Computed values

TiN (P-6m2), (11-20) surface, 10.1 Å film by DFT (PBEsol) → net moment 0.00 μB per atom
orthorhombic NbW₂MoSe₈ (#25) by PBE+D3(BJ) → lattice constant a 3.317 Å, lattice constant b 12.64 Å, lattice constant c 5.747 Å
monoclinic In₃GaSe₄ (#6), freestanding sheet, thickness 1 layer by PBE+D3 → mean electron mass 0.18 electron masses
monoclinic HfGeO₄ (#13) by SCAN → mean electron mass 0.53 electron masses
tetragonal Rh₂Ni₃Al₁₀ (#123), Ni_Al× (next to 6 Al and 4 Ni), supercell size: 30 atoms by DFT (PBE) → density of states within about 0.4 eV of the Fermi level 0.449 states/eV per atom
rhombohedral Ta₂SSe₃ (#160), freestanding sheet, thickness 1 layer by DFT-LDA → work function 5.77 eV
MoRu (P-6m2), (11-20) surface, 6.8 Å film by DFT (PBEsol) → mean distance to the nearest neighbour 2.580 Å, distance between the film's outermost nuclei 5.293 Å, shortest distance between two atoms 2.554 Å
tetragonal BaNiS₂ (#129) by DFT (PBEsol) → density of states within about 0.4 eV of the Fermi level 0.526 states/eV per atom
InP by Vashishta (force field) → volume 25.3 Å³ per atom [experiment: volume = 25.03 Å³/atom (diffraction)]
monoclinic Pt₃PdGe₂Si₂ (#6), V_Ge× (next to 1 Pd, 5 Pt and 2 Si), supercell size: 32 atoms by DFT (PBEsol) → density of states within about 0.4 eV of the Fermi level 0.251 states/eV per atom
orthorhombic SnPtS₂Se₂ (#44) by DFT (PBEsol) → calculated widest gap near the Fermi level 0.411 eV, calculated gap between filled and empty levels 0.411 eV
rhombohedral Si₃Ge₃N₈ (#146) by HSE06 hybrid DFT → calculated widest gap near the Fermi level 4.661 eV, calculated gap between filled and empty levels 4.661 eV
trigonal BiTeI (#156) by PBE+D3(BJ) → hole mass (harmonic mean over directions) 0.649 m_e
In6PAs3Sb2 (P3m1) by PBE+D3(BJ) → calculated gap between filled and empty levels 0.000 eV
Be2MnCo (Fm-3m) by DFT-LDA → density of states within about 0.4 eV of the Fermi level 0.484 states/eV per atom, spin polarisation near the Fermi level -28.86 %, largest spin moment on one atom 2.346 μB
NaLiY2S4 (C2/m) by PET-OMat-S (machine-learned potential) → bulk modulus 46 GPa
monoclinic Hf₃Ti₂N₅ (#12) by DFT (PBE) (remark: without LO-TO splitting) → top optical phonon 567 cm⁻¹
pyrite-type MgF₂, Cu_Mg, Cu doping level: 25% by HSE06 hybrid DFT (remark: doubtful) → calculated widest gap near the Fermi level 4.809 eV [experiment: undoped MgF2 (P42/mnm): band gap = 12.2 eV]
CuCrS2 (R3m), (11-20) surface, 5.2 Å film by vdW-DF2 → largest spin moment on one atom 3.242 μB
NbW (Cmmm), (010) surface, 13.5 Å film by DFT (PBE) (remark: doubtful: it includes the strain energy of another functional's geometry) → surface energy 2.61 J/m²
Ge3Si (Pmm2), Al substituting for Ge (site 3 of 3), under -3% of biaxial strain in the (100) plane ({110} on the underlying cubic axes), 1 in 48 by DFT (PBEsol) → lattice constant a 3.858 Å, lattice constant b 4.031 Å, lattice constant c 5.441 Å, mean distance from the doped site to its 4 nearest neighbours 2.404 Å, change in volume per atom -0.110 %
rhombohedral AgTaO₃ (#167), Ag_Ta×, relative to the pure elements, supercell of 40 atoms by DFT (PBEsol) → defect formation energy 11.91 eV
rhombohedral PtCoO₂ (#166), Ag_Co, substituted fraction x = 1/7 by DFT (PBEsol) → density of states within about 0.4 eV of the Fermi level 0.426 states/eV per atom, spin polarisation near the Fermi level -5.52 %, net spin moment of the cell 1.625 μB, largest spin moment on one atom 0.430 μB
15R-ZnS (R3m), neutral Zn vacancy (site 5 of 5), 40-atom cell, S-rich by r2SCAN meta-GGA (remark: doubtful: it includes the strain energy of another functional's geometry) → defect formation energy 2.51 eV